Q: What does HSE06 fit to orders give for triclinic V2CuO6 (transition: Néel)?
A: The mean-field T_N from exchange constants fitted to magnetic orderings in HSE06 is 14 K, the HSE06 Weiss constant from a fit to ordered spin states is -13 K, the HSE06 spin-wave bandwidth from exchange constants fitted to magnetic orderings is 8 meV and the spin-wave velocity (HSE06, total-energy mapping) is 5.2 km/s.

Q: What does HSE06 fit to orders give for AlNiY3S7 (space group #173) (transition: Néel)?
A: The mean-field T_N from exchange constants fitted to magnetic orderings in HSE06 is 103 K, the HSE06 Weiss constant from a fit to ordered spin states is -103 K, the HSE06 spin-wave bandwidth from exchange constants fitted to magnetic orderings is 27 meV and the spin-wave velocity (HSE06, total-energy mapping) is 12.4 km/s.

Task: estimate the HSE06 fit to orders result for Ge2V2O7 (space group #15) (transition: Néel).
Answer: mean-field T_N from exchange constants fitted to magnetic orderings in HSE06 59 K, HSE06 Weiss constant from a fit to ordered spin states -53 K, HSE06 spin-wave bandwidth from exchange constants fitted to magnetic orderings 16 meV and spin-wave velocity (HSE06, total-energy mapping) 5.8 km/s

When AlGdO3 (Pnma) is measured, the Curie-Weiss temperature is -4.81 K.
Q: What does HSE06 fit to orders give for AlGdO3 perovskite (transition: Néel)?
A: The mean-field T_N from exchange constants fitted to magnetic orderings in HSE06 is 6 K, the HSE06 Weiss constant from a fit to ordered spin states is -4 K, the HSE06 spin-wave bandwidth from exchange constants fitted to magnetic orderings is 1 meV and the spin-wave velocity (HSE06, total-energy mapping) is 0.2 km/s.

Task: estimate the HSE06 fit to orders result for V2Cu5O10 (space group #2) (transition: Néel).
Answer: mean-field T_N from exchange constants fitted to magnetic orderings in HSE06 71 K, HSE06 Weiss constant from a fit to ordered spin states -24 K and HSE06 spin-wave bandwidth from exchange constants fitted to magnetic orderings 54 meV

In experiments on FeF3 (R-3c), the Curie-Weiss temperature is -600 K (rhombohedral, approximate).
Task: estimate the HSE06 fit to orders result for rhombohedral FeF3 (space group #167) (transition: Néel).
Answer: mean-field T_N from exchange constants fitted to magnetic orderings in HSE06 497 K, HSE06 Weiss constant from a fit to ordered spin states -523 K, HSE06 spin-wave bandwidth from exchange constants fitted to magnetic orderings 51 meV and spin-wave velocity (HSE06, total-energy mapping) 17.1 km/s

Task: estimate the HSE06 fit to orders result for FeBi2O6 (space group #15) (transition: Néel).
Answer: mean-field T_N from exchange constants fitted to magnetic orderings in HSE06 38 K, HSE06 Weiss constant from a fit to ordered spin states -27 K, HSE06 spin-wave bandwidth from exchange constants fitted to magnetic orderings 11 meV and spin-wave velocity (HSE06, total-energy mapping) 4.9 km/s

Experiment gives WNiO4 (P2/c) a Curie-Weiss temperature of -91 K (along c, by magnetic susceptibility, on a single crystal).
Task: estimate the HSE06 fit to orders result for WNiO4 (space group #13) (transition: Néel).
Answer: mean-field T_N from exchange constants fitted to magnetic orderings in HSE06 43 K, HSE06 Weiss constant from a fit to ordered spin states -18 K, HSE06 spin-wave bandwidth from exchange constants fitted to magnetic orderings 16 meV and spin-wave velocity (HSE06, total-energy mapping) 6.07 km/s

In the lab, NiO (Fm-3m) shows a Curie-Weiss temperature of -1310 K and a highest magnon energy of 117 meV (roughly, at 78 K, by inelastic neutron scattering, on a crystal with four domains).
Q: What does HSE06 fit to orders give for NiO (space group #225) (transition: Néel)?
A: The mean-field T_N from exchange constants fitted to magnetic orderings in HSE06 is 439 K, the HSE06 Weiss constant from a fit to ordered spin states is -401 K, the HSE06 spin-wave bandwidth from exchange constants fitted to magnetic orderings is 119 meV and the spin-wave velocity (HSE06, total-energy mapping) is 40.5 km/s.

Experiment gives MnTiO3 (R-3) a Curie-Weiss temperature of -210 K (I, magnetic susceptibility) and a highest magnon energy of 10.7 meV (at 2 K, by inelastic neutron scattering).
Q: What does HSE06 fit to orders give for pyrophanite (MnTiO3) (space group R-3) (transition: Néel)?
A: The mean-field T_N from exchange constants fitted to magnetic orderings in HSE06 is 132 K, the HSE06 Weiss constant from a fit to ordered spin states is -166 K, the HSE06 spin-wave bandwidth from exchange constants fitted to magnetic orderings is 13 meV and the spin-wave velocity (HSE06, total-energy mapping) is 4.34 km/s.

Q: What does HSE06 fit to orders give for Ruddlesden-Popper Mn2K3F7 (transition: Néel)?
A: The mean-field T_N from exchange constants fitted to magnetic orderings in HSE06 is 114 K, the HSE06 Weiss constant from a fit to ordered spin states is -120 K, the HSE06 spin-wave bandwidth from exchange constants fitted to magnetic orderings is 12 meV and the spin-wave velocity (HSE06, total-energy mapping) is 4.8 km/s.

Task: estimate the HSE06 fit to orders result for CrOF (space group #59) (transition: Néel).
Answer: mean-field T_N from exchange constants fitted to magnetic orderings in HSE06 98 K, HSE06 Weiss constant from a fit to ordered spin states 92 K, HSE06 spin-wave bandwidth from exchange constants fitted to magnetic orderings 29 meV and spin-wave velocity (HSE06, total-energy mapping) 1.4 km/s